Calculated properties

Cu<sub>2</sub>MnSiSe<sub>4</sub> (I-42m), under biaxial strain of -0.8% in the (001) plane; PBEsol (remark: without LO-TO splitting); ω<sub>max</sub>(Γ) 394 1/cm
RbAsS2 (Cc, No. 9), +1% biaxial strain parallel to (010); PBEsol; atomic volume 31.9 Å^3/atom
NaIrTe<sub>2</sub> (P6<sub>3</sub>/mmc), +1.5% biaxial strain in (0001), no Poisson relaxation; LDA; strain energy E<sub>s</sub> 5.423 meV per atom; mean in-plane normal stress in the tension-positive convention 2.238 GPa
MgCdZn<sub>2</sub>S<sub>4</sub> (I-42m), [110] axis strained uniaxially by -1.5%; r2SCAN+D3(BJ); calculated VBM–CBM gap 2.57 eV
IrPtCu<sub>2</sub> (P4mm), in the IrNiCu<sub>2</sub> lattice; PBEsol; electronic density of states near the Fermi level (within about 0.2 eV) 0.832 states/eV per atom; Fermi-surface average of v<sub>F</sub> 3.792 10⁵ m/s; isotropically averaged Drude plasma energy 6.244 eV; basal-plane Drude plasma energy ħω_p 6.731 eV; c-axis unscreened plasma energy 5.133 eV; ρ<sub>0λ</sub> averaged over transport directions 7.097 10⁻¹⁶ Ω m²
Zr<sub>8</sub>CuAgGa<sub>2</sub> (P422); HSE06; electronic density of states near the Fermi level (within about 0.4 eV) 0.754 states/eV per atom; frequency of the highest optical mode at Γ in the computed cell 284.8 1/cm; alloy formation enthalpy from the I422 parent compounds Zr<sub>4</sub>CuGa and Zr<sub>4</sub>AgGa 1.224 meV per atom
cubic Li<sub>3</sub>Sb, under biaxial strain of +3% in the (001) plane; evGW0@PBEsol; calculated minimum direct band gap 2.984 eV; vs expt.: Li3Sb (Fm-3m): smallest direct gap = 3.1 eV (film, optical)
W<sub>3</sub>As<sub>4</sub> (I4/mmm); HSE06; calculated VBM–CBM gap 0.00 eV
delafossite CuGaO<sub>2</sub> (R-3m); r2SCAN+D3(BJ)-ATM; static dielectric constant κ 9.8
LuO2 (P-1), on the lattice of LaO2; r2SCAN+SOC (remark: doubtful: a control may not isolate what it is meant to, or may not be quite as described); electronic density of states near the Fermi level (within about 0.2 eV) 0.337 states/eV per atom
SrSi2-type BaSi<sub>2</sub>, under biaxial strain of +2.4% in the (001) plane; SOGGA; atomic volume 24.9 Å^3/atom; vs expt.: unstrained BaSi2 (P-3m1): volume = 25.20 Å³/atom (diffraction)
CsAgC<sub>2</sub> (P4/mmm); rev-vdW-DF2; incompressibility 26 GPa
K<sub>2</sub>PdClBr<sub>3</sub> (Amm2); r2SCAN; static dielectric constant κ 5.1
AlIn<sub>4</sub>P<sub>4</sub>Sb (P1); HSE06; formation energy per atom -0.36 eV per atom
Ba<sub>2</sub>Zn<sub>2</sub>SiGe (P-6m2); PBEsol; formation energy per atom -0.45 eV per atom
Ag<sub>2</sub>CO<sub>3</sub> (P2<sub>1</sub>/m), 7.5 GPa; CAM-B3LYP (remark: without LO-TO splitting); ω<sub>max</sub>(Γ) 1617 1/cm
Pb<sub>2</sub>Zn<sub>5</sub>S<sub>5</sub>Te<sub>2</sub> (R3m), in the Cd<sub>2</sub>Zn<sub>5</sub>S<sub>5</sub>Te<sub>2</sub> lattice; HSE06; calculated minimum direct band gap 1.400 eV
Si<sub>7</sub>C (Amm2), under biaxial strain of -1% in the (010) plane; r2SCAN; electronic density of states near the Fermi level (within about 0.2 eV) 0.067 states/eV per atom; strain energy E<sub>s</sub> 2.535 meV per atom; mean in-plane normal stress in the tension-positive convention -2.267 GPa
ZrHfRu2 (P4/mmm), on the lattice of ZrTaRu2; WC; calculated VBM–CBM gap 0.00 eV
YScIn<sub>2</sub>N<sub>4</sub> (I-4m2); TPSS; conduction-band effective mass 0.18 m0
CsZnCdBO<sub>3</sub>Cl<sub>2</sub> (R3); MS1; formation energy per atom -1.83 eV per atom
MgHgTe<sub>2</sub> (P-4m2), under biaxial strain of -0.5% in the (001) plane; HSE06; atomic volume 34.4 Å^3/atom
Ca<sub>3</sub>Al<sub>4</sub>Zn<sub>2</sub> (P-62m); MACE-MPA-0 (machine-learned potential); lowest ω<sub>opt</sub>(Γ) (< 0 if imaginary) 102.2 1/cm
AgLiSn<sub>2</sub>Br<sub>6</sub> (R3); r2SCAN+D3(BJ)-ATM; lowest ω<sub>opt</sub>(Γ) (< 0 if imaginary) 35.73 1/cm; orientationally averaged electronic relative permittivity ε<sub>r</sub>,∞ 4.550; directionally averaged long-wavelength refractive index 2.133; refractive index difference n<sub>e</sub> − n<sub>o</sub> -0.035